Calculated properties

CdTa2Mo in P4/mmm by LAK (remark: doubtful) → DOS near EF (about ±0.2 eV) 0.323 states/eV per atom, average Fermi velocity 2.700 10⁵ m/s
intermetallic Zr₃TaSn₂ in P-3m1, trigonal by TPSS → DOS near EF (about ±0.2 eV) 0.643 states/eV per atom
CsCl-type FeAl, (111) in-plane biaxial strain of -0.8% by r2SCAN+SOC → DOS near EF (about ±0.2 eV) 1.033 states/eV per atom, largest atomic spin magnetic moment 0.865 μB, magnitude of the largest atomic orbital magnetic moment 0.043 μB [observed: unstrained FeAl (Pm-3m): ordered moment 0 μB (for Fe)]
CrB-type ZrSi, -3% [001] uniaxial strain, lateral dimensions fixed by r2SCAN → DOS near EF (about ±0.2 eV) 0.243 states/eV per atom, average Fermi velocity 5.463 10⁵ m/s, strain energy 13.98 meV per atom, axial stress under uniaxial loading (tensile positive) -8.838 GPa
TiMoSe₂Te₂ in P3m1, trigonal, (0001) in-plane biaxial strain of +2.4% by LDA (remark: doubtful: the average over energy may be far from the value at the Fermi level itself, and can even change the other way) → DOS near EF (about ±0.2 eV) 0.369 states/eV per atom
intermetallic MoPtTi in Cmmm, orthorhombic by OFR2 → DOS near EF (about ±0.2 eV) 0.896 states/eV per atom
LaIrCoO6 in P312, at 4 GPa by BLYP → DOS near EF (about ±0.2 eV) 0.479 states/eV per atom, spin polarisation near the Fermi level 9.79 %, largest atomic spin magnetic moment 1.042 μB
GeSe in F-43m, cubic, pressurized to 2 GPa by rev-vdW-DF2 → DOS near EF (about ±0.2 eV) 0.253 states/eV per atom, average Fermi velocity 4.249 10⁵ m/s, enthalpy difference with respect to the B1 phase 409.1 meV per atom
titanium tungsten nitride (TiWN) in P4/nmm, tetragonal by SCAN → DOS near EF (about ±0.2 eV) 0.602 states/eV per atom
intermetallic Ti₅Mo in Amm2, orthorhombic by PBEsol → DOS near EF (about ±0.2 eV) 1.528 states/eV per atom
body-centered cubic Rb by LDA → DOS near EF (about ±0.2 eV) 0.891 states/eV per atom, average Fermi velocity 7.057 10⁵ m/s
intermetallic CoGaAl₂ in Cmcm, orthorhombic by r2SCAN+rVV10 → DOS near EF (about ±0.2 eV) 0.364 states/eV per atom
intermetallic YPd₂Al₃ in P6/mmm, hexagonal by r2SCAN → DOS near EF (about ±0.2 eV) 0.397 states/eV per atom
intermetallic CaTl₂Bi₂ in Cmcm, orthorhombic by PBEsol (remark: doubtful) → DOS near EF (about ±0.2 eV) 0.433 states/eV per atom
Mg4ZnGa in P4/mmm, +3% uniaxial strain along [100] by r2SCAN → DOS near EF (about ±0.2 eV) 0.334 states/eV per atom, axial stress under uniaxial loading (tensile positive) 1.353 GPa
intermetallic V₈Au in I4/mmm, tetragonal, +2% [001] uniaxial strain by r2SCAN → DOS near EF (about ±0.2 eV) 0.959 states/eV per atom, strain energy 2.973 meV per atom, axial stress under uniaxial loading (tensile positive) 3.541 GPa
intermetallic Sr₂NiAuAl₄ in Amm2, orthorhombic, (001) in-plane biaxial strain of -3% by HSE06 → DOS near EF (about ±0.2 eV) 0.360 states/eV per atom
A15 V3Pd in Pm-3n by r2SCAN+rVV10 → DOS near EF (about ±0.2 eV) 1.493 states/eV per atom
intermetallic Fe₃CoMn₂ in C2/m, monoclinic, (001) in-plane biaxial strain of -1.6% by PBEsol (remark: doubtful) → DOS near EF (about ±0.2 eV) 1.308 states/eV per atom, spin polarisation near the Fermi level -0.47 %, largest atomic spin magnetic moment 1.404 μB, strain energy 7.024 meV per atom, mean in-plane normal stress in the tension-positive convention -6.850 GPa
intermetallic WRuCoAl in Pmmm, orthorhombic by PBEsol → DOS near EF (about ±0.2 eV) 0.538 states/eV per atom, average Fermi velocity 3.913 10⁵ m/s, spin polarisation near the Fermi level 31.81 %, modulus of rigidity (Hill average) 97.00 GPa, aggregate Young's modulus Y (VRH) 258.0 GPa, largest atomic spin magnetic moment 1.221 μB
Cd₂Hg₃S₂Te₃ in Imm2, orthorhombic, pressurized to 4.5 GPa by LDA → DOS near EF (about ±0.2 eV) 0.354 states/eV per atom
Nb₂V₂C₃N in R-3m, rhombohedral by vdW-DF2 → DOS near EF (about ±0.2 eV) 0.452 states/eV per atom
VPt₂SSe₅ in P3m1, trigonal, at the lattice parameters of TaPt₂SSe₅ by HSE06 → DOS near EF (about ±0.2 eV) 0.224 states/eV per atom, spin polarisation near the Fermi level 28.42 %, largest atomic spin magnetic moment 1.880 μB
copper zinc oxide (CuZnO₂) in P3m1, trigonal, +2% [1-100] uniaxial strain by vdW-DF-cx → DOS near EF (about ±0.2 eV) 0.737 states/eV per atom, average Fermi velocity 2.026 10⁵ m/s, strain energy 1.378 meV per atom, axial stress under uniaxial loading (tensile positive) 1.616 GPa